Calculated properties

AgGaSbCl (space group R3m), (11-20) surface, 8.7 Å film; PBE; calculated energy band gap 1.49 eV
monoclinic Sb3GaSe4Te2 (space group Cm, monoclinic), free-standing 2D crystal, 1 layer; r2SCAN+D3(BJ); calculated energy band gap 0.43 eV
monoclinic SnGe3Hf2N8 (space group Pm, monoclinic); HSE06@PBE; calculated energy band gap 2.23 eV
rock salt silver monochloride (space group Fm-3m, cubic), (110)-oriented surface, 3.8 Å film; PBEsol; calculated energy band gap 1.72 eV; vs measured: bulk AgCl (Fm-3m): band gap 3.0 eV